Calculated properties

HSE12s run on L12 Ni3Fe (Pm-3m), +2.4% biaxial strain in the (001) plane finished: lowest optical-branch frequency at the BZ center (negative for an imaginary mode) = 190.8 1/cm
GGA-PBEsol run on CsSrInI6 (P312) finished: C33 = 6.99 GPa, C44 = 3.98 GPa, Hill-averaged Poisson ratio = 0.375, longitudinal acoustic velocity (polycrystalline average) = 1.687 km s⁻¹, transverse acoustic velocity vT in polycrystalline form = 0.754 km s⁻¹, Debye temperature derived from elastic moduli = 68.22 K
DD-r²SCANH run on rhombohedral TlHF2 (R-3m), +1% uniaxial strain along [0001] finished: calculated energy band gap = 6.86 eV
GGA-PBEsol run on monoclinic NiPtTe10 (C2/m) finished: density of states within about 0.4 eV of the Fermi energy = 0.434 states/eV per atom, Hill shear modulus = 23.54 GPa, E_VRH = 59.91 GPa, max. Γ phonon freq. (computed cell) = 224.3 1/cm, energy of mixing ΔE_mix (reference states: PtTe5 and NiTe5, both in space group P2/m) = 2.211 meV per atom, Hill-averaged Poisson ratio = 0.273
SevenNet-l3i5 (machine-learned potential) run on cubic RbLi2Sb (Fm-3m) finished: C11 = 45.78 GPa, C12 = 14.56 GPa, C44 = -16.92 GPa
OFR2 run on tetragonal CaYPt2 (P4/mmm) finished: average volume per atom = 20.7 A^3/atom
HSE06 run on In6AsP2Sb3 (C2/m) finished: density of states within about 0.4 eV of the Fermi energy = 0.385 states/eV per atom, energy of mixing ΔE_mix (reference states: In2AsSb and In2PSb, both in space group R-3m) = 0.849 meV per atom
r²SCAN+D3(BJ)-ATM run on cubic BeMg3Te4 (P-43m) finished: max. Γ phonon freq. (computed cell) = 399.7 1/cm
LDA run on orthorhombic magnesium orthovanadate (Cmce), +1.5% biaxial strain in the (100) plane finished: average volume per atom = 11.0 A^3/atom
GGA-PBEsol run on TaAuCo (P63/mmc) finished: average volume per atom = 14.7 A^3/atom
GW (G0W0 from PBE) run on AlVO4 (F-43m), at 1.5 GPa finished: calculated energy band gap = 6.54 eV
SevenNet-0 (machine-learned potential) run on cubic NiAl2 (Fm-3m) finished: max. Γ phonon freq. (computed cell) = 344.3 1/cm
PET-MAD-S 1.6 (machine-learned potential) run on tetragonal ThSiSe (I4/mmm), +4.5% shear strain between [110] and [001] finished: E(ε) − E(0) = 9.806 meV per atom, shear stress τ = 2.919 GPa
r²SCAN run on InS (Pnnm), +0.8% biaxial strain in the (001) plane finished: longest S–X distance (X = first-shell neighbor) = 2.557 angstrom, εzz (z normal to the (001) plane) = -0.260 %
optPBE-vdW run on WSSe (C2/m) finished: average volume per atom = 20.2 A^3/atom
HSE06 run on tetragonal La6MnZnN2 (I4/mmm), -1.2% biaxial strain in the (110) plane finished: calculated energy band gap = 0.00 eV
MACE-MPA-0 (machine-learned potential) run on tetragonal ordered Ta0.125Nb0.875 (P4/mmm), on the lattice of TaW7 (remark: without LO-TO splitting) finished: maximum zone-center phonon frequency (no LO-TO splitting) = 260 1/cm
PET-OMAD-S (machine-learned potential) run on double perovskite cesium sodium indium chloride (remark: without LO-TO splitting) finished: maximum zone-center phonon frequency (no LO-TO splitting) = 285 1/cm; vs lab value: highest zone-centre phonon = 292 cm⁻¹ (powder, Raman spectroscopy)
MACE-MPA-0 (machine-learned potential) run on rhombohedral Nb6C3N (R3) finished: bulk elastic modulus = 268 GPa
r²SCAN run on Nb4Rh4SbP3 (P-43m) finished: ρ_calc = 7.936 g cm⁻³, average distance from each atom to its closest neighbor = 2.521 angstrom, cell length a = 5.933 angstrom, average P-site bond length (4 nearest neighbors) = 2.523 angstrom
WC run on trigonal CoAuCu (P3m1), +3% biaxial strain in the (11-20) plane finished: average volume per atom = 14.0 A^3/atom
GGA-PBEsol run on rhombohedral Ba3SiSeS3O (R3m) finished: C44 = 15.90 GPa, max. Γ phonon freq. (computed cell) = 840.5 1/cm, energy of mixing ΔE_mix (reference states: Ba3SiS4O and Ba3SiSe4O, both in space group R3m) = -4.433 meV per atom, Hill-averaged Poisson ratio = 0.318, longitudinal acoustic velocity (polycrystalline average) = 3.940 km s⁻¹, transverse acoustic velocity vT in polycrystalline form = 2.035 km s⁻¹
HISS+SOC run on hexagonal lanthanum scandium oxide (P63/mmc) finished: calculated energy band gap = 5.69 eV; vs lab value: LaScO3 (Pnma): band gap = 6.0 eV (onset of optical conductivity)
r²SCAN run on cubic ordered Cd0.75Hg0.25Se (Pm-3m) (remark: doubtful: the cell and its end members may not have kept one structure) finished: energy of mixing ΔE_mix (reference states: CdSe and HgSe, both in space group Fm-3m) = 4.530 meV per atom
r²SCAN+rVV10 run on Ca3FeCu2O6 (C2/m) finished: E_form = -2.17 eV atom⁻¹
HSE06 run on orthorhombic Sn2Pb2CGe3 (Pmm2) finished: average volume per atom = 26.5 A^3/atom
HSE06 run on SrCaBr2 (R-3m) finished: lowest optical-branch frequency at the BZ center (negative for an imaginary mode) = 25.78 1/cm
PET-OMat-S (machine-learned potential) run on tetragonal IrPtSn4 (P4/mmm) finished: lowest optical-branch frequency at the BZ center (negative for an imaginary mode) = 73.67 1/cm
WC run on orthorhombic Ca2Pt5AuAl4 (Cmmm), +1.5% uniaxial strain along [001] finished: average volume per atom = 18.0 A^3/atom
PET-OMAD-S (machine-learned potential) run on monoclinic ordered BeSn0.5Ge0.5PAs (C2) finished: lowest optical-branch frequency at the BZ center (negative for an imaginary mode) = 95.96 1/cm
r²SCAN run on rhombohedral CsBrI2 (R-3m) finished: lowest optical-branch frequency at the BZ center (negative for an imaginary mode) = 42.07 1/cm, average ε∞ = 4.135, isotropically averaged refractive index n(λ → ∞) = 2.034
vdW-DF3-opt1 run on monoclinic ordered Zr0.5Ti0.5Te2 (C2/m), at 3 GPa finished: density of states within about 0.2 eV of the Fermi energy = 0.387 states/eV per atom